DFT results

## Cd2Sc2AlMg3 (space group Immm, #71)
PBEsol results
V/N: 20 Å³ per atom

## WS2 (space group Pmn21, #31)
rVV10 results
V/N: 19 Å³ per atom
experiment: WS2 (R3m): volume = 17.74 Å³/atom (diffraction)